Simulation summary

AlAu₂ in Fmmm was studied in EAM (force field), where its cell volume per atom equals 17.4 Å³/atom.
sodium bismuthide (Na₃Bi) in P3̄c1 was studied in PBEsol, where its cell volume per atom equals 30.5 Å³/atom.
calcium squarate (CaC₄O₄) in I4₁/amd was studied in PET-OMat-S (machine-learned potential), where its cell volume per atom equals 13.9 Å³/atom.
Zn₃Sc₂Ge in Fmmm was studied in HSE06, where its cell volume per atom equals 17.4 Å³/atom.
IrLi₂Br₆ in P3̄1m was studied in SCAN+rVV10, where its cell volume per atom equals 24.5 Å³/atom.
Al₂Pt₂NiTi in Pm was studied in EAM (force field), where its cell volume per atom equals 14.9 Å³/atom.
Within PET-OMAD-S (machine-learned potential), Mg2PbSnTe4 in P2/m is found to have a cell volume per atom of 29.0 Å³/atom.
Within LDA, Li2BeGe in F-43m is found to have a cell volume per atom of 11.7 Å³/atom.
Cu₂CoPt in I4̄m2 was studied in HSE06 (remark: doubtful), where its cell volume per atom equals 13.1 Å³/atom.
Al₄SbTe₃ in I4/mmm was studied in PET-MAD-S 1.6 (machine-learned potential), where its cell volume per atom equals 24.1 Å³/atom.
Nb₄TaSe₄ in I4/m was studied in PET-MAD-S 1.6 (machine-learned potential), where its cell volume per atom equals 18.9 Å³/atom.
SrCaSnO4 in Cmcm was studied in rigid-ion Morse (force field), where its cell volume per atom equals 14.4 Å³/atom.
Within SevenNet-0 (machine-learned potential), CrFeSi in F-43m is found to have a cell volume per atom of 13.2 Å³/atom.
RuFeCr₂V₁₂ in I4/mmm was studied in OFR2, where its cell volume per atom equals 12.5 Å³/atom.
Within PBEsol, Zn₄Cu₂Y₃ in C2/m is found to have a cell volume per atom of 18.7 Å³/atom.
Within r2SCAN+D3(BJ), 2H-CuAlO2 in P63/mmc is found to have a cell volume per atom of 9.8 Å³/atom. In the lab, CuAlO2 (P63/mmc) shows a volume of 9.99 Å³/atom (diffraction).